Calculated properties

According to HSE06, the (010) surface of Pb3Zn2S2Te3 (Cm) (6.1 Å film) has an electron affinity χ of 4.48 eV.
At the WC level, the (100) surface of MgZn2Te3 (I-4m2) (10.9 Å film) shows an electron affinity χ of 3.61 eV.
At the r2SCAN+rVV10 level, a nanosheet of orthorhombic HfSnS₄ (Pmc2₁, no. 26) (3 layers) shows an electron affinity χ of 6.21 eV.
In experiments on MoTe2 (P63/mmc), the electron affinity is 4.14 eV (film, 5.6 nm, UPS valence edge combined with the Tauc gap). At the r2SCAN level, a nanosheet of hexagonal molybdenum(IV) telluride (P6₃mc, no. 186) (1 layer) shows an electron affinity χ of 3.88 eV.
According to r2SCAN-L, the tetragonal Na₃BrI₂(110) surface (I4/mmm, no. 139) (15.7 Å film) has an electron affinity χ of 1.77 eV.
At the HSE06@PBE level, a nanosheet of diantimony trisulfide shows an electron affinity χ of 3.95 eV.
According to mBEEF, the (010) surface of Hg3Se2Te (Cc) (20.0 Å film) has an electron affinity χ of 5.30 eV.
At the r2SCAN+D3(BJ) level, a nanosheet of hexagonal InGaSeTe (P6₃mc, no. 186) (1 layer) (remark: doubtful) shows an electron affinity χ of 3.97 eV.